{"compound": "Ba6 Ge2 O1", "space_group": "P2₁/c", "method": "DFT-r2SCAN", "magnetic moment per atom [μ_B/atom]": 0.00}
{"compound": "BaLaCuTe₃ (barium lanthanum copper telluride)", "space_group": "Pnma", "system": "neutral Te vacancy defect (Vac_Te)", "method": "r2SCAN+rVV10", "change in net magnetic moment per vacancy [μB]": 0.00}
{"compound": "As1 Sb1 U1", "space_group": "P4/nmm", "measured": "volume = 24.32 Å³/atom (diffraction)", "method": "r2SCAN+rVV10", "average volume per atom [Å³ per atom]": 24.4}
{"compound": "BaZnSnS₄ (barium zinc tin sulfide)", "space_group": "Fdd2", "measured": "volume = 26.78 Å³/atom (diffraction)", "method": "r2SCAN+rVV10", "average volume per atom [Å³ per atom]": 26.5}